Crystal, Space group, Case, Theory, Remark, net magnetic moment μ [Bohr magnetons per atom], experimental value
RuMnBaP₂ (100), I4̄m2, 3.9 Å thick film, WC, -, 0.7, -
CsNiCl3-type rubidium cobalt trichloride (112̄0), -, 10.4 Å thick film, HISS, -, 0.6, -
Mn₃NaO₆ (010), C2/m, 8.4 Å thick film, GGA-PBEsol, -, 1.0, -
MnNiSe3, R-3, -, GGA-PBEsol, not the ground state, 0.4, -
CoAgF₄ (010), Cmmm, 10.9 Å thick film, HSE, not the ground state, 0.7, -
Al₂NiMn, P4/mmm, -, r²SCAN, -, 0.7, "Ni0.5Mn0.5Al (alloy, Pm-3m): saturation moment per atom = 0.385 μB (4 K, vibrating sample magnetometry)"
CuNi (101̄1), R3̄m, 6.4 Å thick film, GGA-PBEsol, -, 0.3, -
NiAsO₄, I4₁md, -, r2SCAN+rVV10, -, 0.2, -
titanium trichloride, C2/c, -, r2SCAN+D3(BJ), -, 0.2, -
CoNiCu, P4/nmm, "(100) surface, 6.2 Å film", LDA, -, 0.8, -
HCoOCl (112̄0), P6₃mc, 8.2 Å thick film, r²SCAN, -, 0.8, -
Pd₂FeO₆, P3̄1m, "2D form, 2-layer stack", PBEsol+SOC, -, 0.2, -